We ran r²SCAN on B2PAs (space group #6) and found that its atomic volume is 13 Å3/atom.
When WTaC2 (space group P4/mmm) is calculated with DFT-LDA, the atomic volume is 10 Å3/atom.
We ran GGA-PBEsol on Pb2BiAsO6 (space group #123) and found that its atomic volume is 14 Å3/atom.
We ran PET-MAD-S 1.6 (machine-learned potential) on ordered Hf0.25Ti0.75Si (space group #47) and found that its atomic volume is 15 Å3/atom.
We ran GGA-PBE on SnGeSi6 (space group Cm) (+1.6% biaxial strain in the (010) plane) and found that its atomic volume is 23 Å3/atom.
When HfGeO4 (space group #115) is calculated with SevenNet-0 (machine-learned potential), the atomic volume is 11 Å3/atom. When HfGeO4 (I41/a) is measured, the volume is 10.34 Å³/atom (diffraction).
We ran GGA-PBE on hexagonal TaB2 and found that its atomic volume is 9 Å3/atom. As measured, it has a volume of 8.90 Å³/atom (diffraction).
When Cr3Ta3C4 (space group #164) (5 GPa) is calculated with GGA-PBEsol, the atomic volume is 11 Å3/atom.